First-principles data

RbCrPbO4 (No. 62)
functional: r2SCAN
largest local spin magnetic moment μ_spin: 0.970 Bohr magnetons

VCoGe (No. 194)
functional: PBE
atomic volume: 13 Å3/atom

Ga6P5As (No. 115), +1% uniaxial strain along [100]
functional: GLLB-SC
directionally averaged hole effective mass (harmonic mean): 0.225 m_e

dimanganese antimonide (No. 129), spins alternating (100) planes
functional: r2SCAN
remark: doubtful: a label or description may not fit the structure that was computed
largest local spin magnetic moment μ_spin: 3.178 Bohr magnetons
lab value: Mn2Sb (Cu2Sb type, P4/nmm): ordered moment 3.9 μB (for Mn, Mn2 site, antiparallel to Mn1)

Cd4HgSe5 (I-4m2)
functional: r2SCAN
computed smallest valence-to-conduction band gap at the same k-point: 0.623 eV

Mg2HgIn2Sn (No. 6)
functional: LDA
E_form: -0.2 eV per atom

Hf3ZrN2 (Immm)
functional: LDA
mean density of states in a window of roughly ±0.4 eV centred on E_F: 0.452 states/eV per atom

Co3O4 (Fd-3m), +3% biaxial strain in the (001) plane
functional: PBE
remark: doubtful
E_strained − E_unstrained: 6.876 meV atom⁻¹
mean in-plane stress σ_∥ (positive = tensile): 4.543 GPa

GaInN2 (R-3m), on the lattice of GaScN2
functional: PBEsol
lowest Γ-point phonon frequency excluding acoustic modes (imaginary reported as negative): 153.2 1/cm

In2Ga3Al3N8 (No. 6), Pm order with 67% unlike pairs
functional: PET-OMat-S (machine-learned potential)
E_form: -0.7 eV per atom

TaZr2TiSi8 (No. 38)
functional: PBEsol
atomic volume: 15 Å3/atom

L12 NbRu3 (No. 221)
functional: BLYP
mean density of states in a window of roughly ±0.2 eV centred on E_F: 1.225 states/eV per atom
average band velocity magnitude at E_F: 4.562 10⁵ m/s
Hill shear modulus: 109.0 GPa
Young's modulus (Voigt–Reuss–Hill average): 283.4 GPa
elastic constant C11: 333.1 GPa
elastic constant C12: 188.1 GPa

Ga4As3Bi (No. 25), +0.75% biaxial strain in the (001) plane
functional: r2SCAN
mean density of states in a window of roughly ±0.2 eV centred on E_F: 0.006 states/eV per atom
E_strained − E_unstrained: 0.825 meV atom⁻¹
mean in-plane stress σ_∥ (positive = tensile): 0.775 GPa

4H-Ge (P63/mmc), +2.4% biaxial strain in the (0001) plane
functional: TPSS
remark: without LO-TO splitting
highest phonon wavenumber at q = 0 (without LO–TO splitting): 275 1/cm
lab value: unstrained Ge (diamond cubic, Fd-3m): highest zone-centre phonon 300.5 cm⁻¹ (300 K, micro-Raman spectroscopy)

SrCd3O4 (No. 221)
functional: PET-OMat-S (machine-learned potential)
atomic volume: 15 Å3/atom

lithium orthothiophosphate (No. 121), +1% uniaxial strain along [110]
functional: PBEsol
lowest Γ-point phonon frequency excluding acoustic modes (imaginary reported as negative): 90.78 1/cm

niobium phosphide (No. 109)
functional: PBEsol
Hill shear modulus: 115.6 GPa
Young's modulus (Voigt–Reuss–Hill average): 291.6 GPa
elastic constant C11: 348.6 GPa
elastic constant C12: 167.1 GPa
elastic constant C13: 134.6 GPa
elastic constant C33: 280.0 GPa
lab value: C11 350 GPa (tetragonal non-centrosymmetric, single crystal, 77 K, ultrasound pulse-echo), C33 280 GPa (tetragonal, 1.8 K, ultrasound pulse-echo with density)

SnGeTe2 (No. 8), +2.4% shear strain between [001] and [010]
functional: GW (G0W0 from PBE)
computed band gap: 0.2 eV

MnGe3S2Se2 (No. 44), +1.5% biaxial strain in the (001) plane
functional: PBE
largest local spin magnetic moment μ_spin: 4.329 Bohr magnetons
E_strained − E_unstrained: 4.128 meV atom⁻¹
mean in-plane stress σ_∥ (positive = tensile): 2.168 GPa

Bi3SbTe6, nanosheet, +1.5% biaxial strain in its plane
functional: PBEsol
E_strained − E_unstrained: 2.934 meV atom⁻¹
average in-plane stress σ_2D (+ tensile, − compressive): 1.027 N/m

zirconium dioxide (No. 137), +3% uniaxial strain along [110]
functional: PBE0
computed smallest valence-to-conduction band gap at the same k-point: 6.303 eV
lab value: ZrO2 (tetragonal, P42/nmc): smallest direct gap 5.87 eV (film, nanostructure, 5 nm layers in Al2O3 nanolaminate, Al2O3 absorption subtracted, optical transmission and reflection)

ScFeGe (No. 189)
functional: LDA
E_form: -0.7 eV per atom

HfNF (No. 216)
functional: vdW-DF-C09
lowest Γ-point phonon frequency excluding acoustic modes (imaginary reported as negative): 213.1 1/cm

VSnSe4, nanosheet, +0.8% biaxial strain in its plane
functional: PBEsol
nearest-neighbor distance averaged over all atoms: 2.526 angstrom
vertical height h between the lowest and highest atoms: 3.093 angstrom
distance from selenium to the closest atom in its first coordination shell: 2.472 angstrom
d_max from Se to its first coordination shell: 2.734 angstrom